| Crystal | Symmetry | Case | experimental value | Method | Remark | Result |
|---|---|---|---|---|---|---|
| trigonal Cd3HgSe2Te2 | P3m1 | - | - | PET-OMat-S (machine-learned potential) | - | bulk modulus 38 GPa |
| monoclinic Zr4Fe2Ni2Bi3Sb | C2 | - | - | r²SCAN+rVV10 | - | volume 19.5 Å³ per atom |
| Mg2TiGeO6 | C2/m | - | - | r²SCAN+D3(BJ)-ATM | - | mean electronic relative permittivity 4.412; long-wavelength refractive index (mean over directions) 2.100 |
| Sc2BiSb5S12 | P1 | - | - | r²SCAN | - | mean electronic relative permittivity 8.632; long-wavelength refractive index (mean over directions) 2.938 |
| orthorhombic MgZn2O3 | Immm | - | MgZn2O3 (alloy, P63mc): band gap 3.99 eV (film, optical transmission) | HSE06 | - | computed smallest direct gap 4.139 eV |
| hexagonal Mg3Au2Ag3 | P-62m | - | - | r²SCAN | - | resistivity from phonons at 300 K (in the basal plane) 7.801 μΩ cm; resistivity from phonons at 300 K (along c) 7.124 μΩ cm; electron-phonon coupling constant λ 0.283; electrons' mean free path at 300 K 17.07 nm |
| MgCO3 | P321 | +2% uniaxial strain along [0001], other dimensions held | - | B1WC | - | computed band gap 6.53 eV |
| orthorhombic MgHg4STe4 | Imm2 | -1% uniaxial strain along [001] | - | MACE-MPA-0 (machine-learned potential) | without LO-TO splitting | highest zone-center phonon 255 cm⁻¹ |
| monoclinic Cd4MgBeSe5Te | Cm | - | - | DD-r²SCANH+SOC | - | computed smallest direct gap 2.124 eV |
| tetragonal CaHfN2 | I41/amd | - | - | r²SCAN | - | lowest optical phonon at the zone centre (negative if imaginary) -206.2 cm⁻¹ |
| monoclinic MgZnCd2Te4 | Cm | - | - | HSE06 | - | computed smallest direct gap 1.960 eV |
| orthorhombic GaAl4As4Sb | Imm2 | on the lattice of InAl4As4Sb | - | PBEsol | - | computed smallest direct gap 0.838 eV |